We ran r2SCAN+SOC on Ta3Pd [Cmmm] and found that its V/N is 17.1 A^3/atom.

We ran r2SCAN+D3(BJ) on monoclinic Mo₄S₅Se₂Te [Pm, No. 6] and found that its V/N is 19.6 A^3/atom.

We ran r2SCAN on orthorhombic RuCo₅Ge₂Si [Amm2, No. 38] and found that its V/N is 12.0 A^3/atom.

Experimentally, LaSiO3F (P-62c) has a volume of 13.15 Å³/atom (diffraction). We ran PBEsol on hexagonal LaSiO₃F [P6̄2m, No. 189] and found that its V/N is 13.5 A^3/atom.